DFT results

PBEsol+D3 run on MgZnGeO₄ (No. 24), +2.4% uniaxial deformation along [010], cell otherwise fixed finished: calculated electronic band gap = 2.27 eV
B3LYP run on PbTe (No. 194) finished: calculated electronic band gap = 1.99 eV; vs measured: PbTe (Fm-3m): band gap 0.31 eV (direct)
GLLB-SC run on Ta₂O₅ (No. 59), (010)-plane biaxial strain: +2.25% finished: calculated electronic band gap = 4.77 eV; vs measured: unstrained Ta2O5 (Amm2): band gap 4.0 eV (powder, diffuse reflectance)
GW (G0W0@PBE) run on rocksalt CsCl finished: calculated electronic band gap = 7.49 eV; vs measured: CsCl (Pm-3m): band gap 8.3 eV
MS2 run on HfZr2TiN4 (Cccm) finished: calculated electronic band gap = 0.00 eV
LDA run on VAs (No. 62), at the lattice parameters of FeAs finished: calculated electronic band gap = 0.00 eV
GGA-PBEsol run on CaHgOS (P63mc), +1.6% biaxial strain in the (0001) plane, other dimensions held finished: calculated electronic band gap = 0.73 eV
GGA-PBE run on PbAl2HfO6 (R32) finished: calculated electronic band gap = 2.38 eV
HSEsol run on double perovskite Ba₂ScTaO₆, ordered P4/mmm structure with 100% unlike-atom pairs finished: calculated electronic band gap = 4.58 eV; vs measured: Ba2ScTaO6 (Fm-3m): band gap 4.66 eV (powder, diffuse reflectance)
GW (G0W0@PBE) run on AlSb, uniaxial strain ε = -3% along [001] finished: calculated electronic band gap = 1.39 eV; vs measured: unstrained AlSb (zincblende, F-43m): band gap 1.62 eV
HSE06@PBE run on Cd4S3Se (P-43m) finished: calculated electronic band gap = 1.69 eV
GGA-PBEsol run on TiTaAl2 (Amm2), +2% biaxial strain in the (010) plane finished: calculated electronic band gap = 0.00 eV
r²SCAN run on ordered SrGa₁.₅Al₂.₅ (No. 3) finished: calculated electronic band gap = 0.00 eV
PBE+D3(BJ) run on InTe (P63/mmc), on the lattice of InSe finished: calculated electronic band gap = 0.00 eV; vs measured: unstrained InTe (I4/mcm): band gap 0.22 eV (polycrystal, optical absorption)
HSE06@PBE run on Ga₆P₄SbAs (No. 6), (001)-plane biaxial strain: -3.6% finished: calculated electronic band gap = 0.81 eV
revPBE run on FeCoPt₂ (No. 225) (remark: not the ground state) finished: calculated electronic band gap = 0.00 eV
GGA-PBEsol run on Cu₂S (No. 141), (001) plane strained biaxially by +2.25%, remaining dimensions unchanged finished: calculated electronic band gap = 0.00 eV; vs measured: unstrained Cu2S (phase not stated): band gap 1.2 eV
rev-vdW-DF2 run on SnGeSSe (No. 26), uniaxial strain ε = +0.5% along [001] finished: calculated electronic band gap = 0.79 eV
HSE06@PBE run on Ag₂TaNbO₆ (No. 146), (0001)-plane biaxial strain: +2% finished: calculated electronic band gap = 3.78 eV
HSE06@PBE run on BeHgZn₂Te₄ (No. 5), (001)-plane biaxial strain: +1.6% finished: calculated electronic band gap = 1.63 eV
GGA-PBEsol run on GaAlO3 (Cm) finished: calculated electronic band gap = 3.11 eV; vs measured: GaAlO3 (alloy, R-3c): band gap 6.45 eV (film, XPS energy-loss onset)
TPSS run on ErSb (No. 225), at the lattice parameters of ErAs finished: calculated electronic band gap = 0.00 eV
GGA-PBE run on Mo4GaTe8 (F-43m), +2% biaxial strain in the (001) plane, other dimensions held finished: calculated electronic band gap = 0.00 eV
PBE0@PBE run on YCl₃, free-standing 2D crystal, at the lattice parameters of InCl₃ finished: calculated electronic band gap = 6.91 eV